cubic LaH$_2$ ((001) biaxial strain, ε = -1.5%) was studied in DFT-PBE, where its Drude plasma energy (along c) equals 3.831 eV, its resistivity times mean free path, ρλ (mean over directions) equals 17.09 10⁻¹⁶ Ω m², its resistivity times mean free path, ρλ (in the basal plane) equals 16.75 10⁻¹⁶ Ω m² and its resistivity times mean free path, ρλ (along c) equals 17.81 10⁻¹⁶ Ω m². Experiment gives LaH2 (Fm-3m) a plasma energy of 3.88 eV (film, ellipsometry). LaAl2Ge2 (P-3m1) was studied in DFT-PBEsol (remark: doubtful), where its Drude plasma energy (along c) equals 2.062 eV and its resistivity times mean free path, ρλ (along c) equals 60.55 10⁻¹⁶ Ω m². Within DFT-PBEsol, rhombohedral Sb (biaxially strained by +2% in the (0001) plane, cell otherwise fixed) is found to have a Drude plasma energy (along c) of 1.976 eV, a resistivity times mean free path, ρλ (along c) of 99.23 10⁻¹⁶ Ω m², an energy relative to the unstrained cell of 9.249 meV/atom and a mean in-plane stress, positive in tension of 2.395 GPa. Y$_2$C electride (#166) was studied in DFT (r2SCAN) (remark: doubtful), where its Drude plasma energy (along c) equals 1.388 eV. Within DFT (r2SCAN), TaVGe (P3m1) (remark: doubtful) is found to have a Drude plasma energy (along c) of 3.391 eV. IrAu (#187) was studied in BLYP, where its Drude plasma energy (along c) equals 6.078 eV, its resistivity times mean free path, ρλ (mean over directions) equals 6.473 10⁻¹⁶ Ω m², its resistivity times mean free path, ρλ (in the basal plane) equals 7.010 10⁻¹⁶ Ω m² and its resistivity times mean free path, ρλ (along c) equals 5.614 10⁻¹⁶ Ω m². VSe (#194) (at the lattice parameters of NiSe) was studied in DFT-PBEsol, where its Drude plasma energy (along c) equals 5.484 eV, its resistivity times mean free path, ρλ (mean over directions) equals 8.281 10⁻¹⁶ Ω m², its resistivity times mean free path, ρλ (in the basal plane) equals 9.724 10⁻¹⁶ Ω m² and its resistivity times mean free path, ρλ (along c) equals 6.386 10⁻¹⁶ Ω m². Within BLYP, cubic ZrC ((001) biaxial strain, ε = +1.5%) (remark: doubtful) is found to have a Drude plasma energy (along c) of 2.968 eV.